PBEsol predicts that PbHg4Se5 (space group I-4m2) has a volume of 30.8 Å³/atom. PBEsol predicts that Pt3Ag2Cu2 (space group C2/m) has a volume of 14.5 Å³/atom. HSE06 predicts that La2InO2 (space group I4/mmm) ((001) biaxial strain, ε = -0.8%) has a volume of 24.5 Å³/atom. HSE06 predicts that Zr6PdSe2 (space group P-62m) (at 10 GPa) has a volume of 18.6 Å³/atom. r²SCAN gives Rb2MgMnF6 (space group P4/mmm) ((001) biaxial strain, ε = +1%) (remark: not the ground state) a volume of 14.4 Å³/atom. HSE06 gives CaAu4In2Sn (space group R-3m) a volume of 21.6 Å³/atom. PET-OMat-S (machine-learned potential) gives KMoOsO6 (space group P312) a volume of 16.1 Å³/atom. r2SCAN+D3(BJ) gives sulfur (space group P21/c) (-2.4% [001] uniaxial strain) a volume of 24.9 Å³/atom. In the lab, unstrained S (Fddd) shows a volume of 25.78 Å³/atom (diffraction). PBEsol gives ordered Si0.375Ge0.625O2 (space group P1) (at 3 GPa) a volume of 12.1 Å³/atom. r²SCAN predicts that In2Al5Sb6As (space group R3m) has a volume of 30.1 Å³/atom. SOGGA gives anticotunnite magnesium silicide (at 4 GPa) a volume of 18.2 Å³/atom. As measured, Mg2Si (Fm-3m) at ambient pressure has a volume of 21.34 Å³/atom (diffraction). SevenNet-l3i5 (machine-learned potential) predicts that Ni2AgSn (space group Ama2) (at 6 GPa) has a volume of 14.4 Å³/atom. GFN1-xTB (tight binding) predicts that laitakarite (Bi4Se3) (space group R-3m) has a volume of 27.5 Å³/atom. Experimentally, it has a volume of 30.08 Å³/atom (diffraction). MACE-MPA-0 (machine-learned potential) gives AuGeSb (space group F-43m) a volume of 24.0 Å³/atom. MS1 predicts that SnS (space group P63mc) (at 1.5 GPa) has a volume of 29.7 Å³/atom. When SnS (Pnma) at ambient pressure is measured, the volume is 24.54 Å³/atom (diffraction). CHGNet 0.3.0 (machine-learned potential) gives cubic cesium lead chloride a volume of 37.9 Å³/atom. Measurements on CsPbCl3 (Pm-3m) find a volume of 35.22 Å³/atom (diffraction). r²SCAN predicts that LuAgSi (space group P-62m) has a volume of 18.9 Å³/atom. MACE-MPA-0 (machine-learned potential) gives Nd2BiO2 (space group I4/mmm) a volume of 22.7 Å³/atom. SevenNet-0 (machine-learned potential) gives ZnAuSb (space group P63mc) (remark: doubtful: it relaxed to a cell whose proportions differ from the given one's by over 8%) a volume of 22.1 Å³/atom. r²SCAN gives Sr2Pd3ZnGe4 (space group P-4m2) a volume of 19.9 Å³/atom. r²SCAN predicts that La2FeCoO6 (space group R-3) (-2.25% [0001] uniaxial strain) has a volume of 11.4 Å³/atom. r2SCAN+rVV10 predicts that Pb3Hg3S4Te2 (space group P3m1) has a volume of 33.5 Å³/atom. r2SCAN+D3(BJ) gives MgV2O2F8 (space group C2/m) a volume of 13.7 Å³/atom. PBEsol predicts that Ba5Bi2OTe (space group P4/mmm) has a volume of 37.9 Å³/atom.